First-principles data

Within HSE, ordered Hf0.5Ti1.5Pd [#99] is found to have a calculated energy band gap of 0.00 eV.
Ag5Cu [#164] was studied in HSE, where its calculated energy band gap equals 0.00 eV.
Hf2RhPt3 [#99] was studied in MACE-MPA-0 (machine-learned potential), where its minimum optical phonon frequency ω_min at the Γ point (imaginary modes negative) equals 33.75 cm⁻¹.
Within HSE, GeSiS2Se2 [#5] is found to have a calculated energy band gap of 2.86 eV.
Within MS1, TaAgCu4 [#216] is found to have a DOS near EF (about ±0.2 eV) of 0.217 states/eV per atom.
Sr2CdSe2F2 [#115] was studied in GGA-PBEsol, where its static dielectric constant κ equals 11.8.
Within GGA-PBEsol, ordered Zn0.5Cd0.5N6 [#1] is found to have a volume of 15.2 Å^3/atom.
Within r²SCAN, Al6NP4As [#156] is found to have a direction-averaged hole mass mh (harmonic mean) of 0.376 m_e.
Within PET-MAD-S 1.6 (machine-learned potential), CaMo2O5 [#11] (-1.5% biaxial strain in the (100) plane) is found to have a minimum optical phonon frequency ω_min at the Γ point (imaginary modes negative) of 87.77 cm⁻¹.
Within r²SCAN, HfPb2GeO8 [Cmm2] is found to have a direction-averaged hole mass mh (harmonic mean) of 1.829 m_e, a GH of 83.58 GPa, a VRH-averaged elastic modulus E of 218.5 GPa, a VRH Poisson's ratio of 0.307 and a polycrystalline longitudinal sound velocity of 5.818 km/s.
Within r²SCAN, 6H-silicon carbide [#186] (+1% biaxial strain in the (11-20) plane) is found to have an E(ε) − E(0) of 3.662 meV per atom and a ⟨σ∥⟩ (tension positive) of 5.598 GPa.
SrLaAgSeTe2 [#63] was studied in HSE, where its calculated energy band gap equals 1.65 eV.
Within SevenNet-0+D3(BJ) (machine-learned potential), HfAs2O6F2 [#164] is found to have an enthalpy of formation of -2.07 eV/atom.
ordered Hf3Te0.5Se1.5 [#38] was studied in rVV10, where its enthalpy of formation equals -0.78 eV/atom.
Within r²SCAN, BaSrAsI [#160] (+0.8% biaxial strain in the (11-20) plane) is found to have a volume of 39.6 Å^3/atom.
Within HSEsol, MnPSe4 [P-1] is found to have a maximum site-projected spin moment of 3.421 Bohr magnetons.
La4Pt4SbP3 [Imm2] was studied in MACE-MPA-0 (machine-learned potential), where its GH equals 40.12 GPa, its VRH-averaged elastic modulus E equals 106.3 GPa, its VRH Poisson's ratio equals 0.325, its polycrystalline longitudinal sound velocity equals 4.025 km/s, its aggregate shear-wave velocity VS equals 2.048 km/s and its Debye temperature (elastic) equals 242.3 K.
BSeCl [#38] was studied in HISS, where its calculated energy band gap equals 3.33 eV.
Cu3Ti-type Cu3Sn (-1.2% biaxial strain in the (010) plane) was studied in GGA-PBEsol, where its volume equals 13.7 Å^3/atom. In experiments on unstrained Cu3Sn (Pmmn), the volume is 14.05 Å³/atom (diffraction).
Li2BeSiSe4 [#82] was studied in r2SCAN+D3(BJ), where its calculated energy band gap equals 3.14 eV.
Pb2SnSSe2 [#164] (+2% biaxial strain in the (10-10) plane, other dimensions held) was studied in BEEF-vdW, where its minimum optical phonon frequency ω_min at the Γ point (imaginary modes negative) equals -59.16 cm⁻¹.
LaYPt2 [Amm2] was studied in HISS, where its calculated energy band gap equals 0.00 eV.
Within r²SCAN, Mg2Cd3SSe4 [R3m] (+0.75% biaxial strain in the (0001) plane) (remark: without LO-TO splitting) is found to have a highest phonon wavenumber at q = 0 (without LO–TO splitting) of 327 cm⁻¹.
Within GGA-PBEsol, Re4S4Te3Se [#160] (+1% biaxial strain in the (0001) plane) is found to have a DOS near EF (about ±0.4 eV) of 0.132 states/eV per atom, an E(ε) − E(0) of 2.231 meV per atom and a ⟨σ∥⟩ (tension positive) of 1.719 GPa.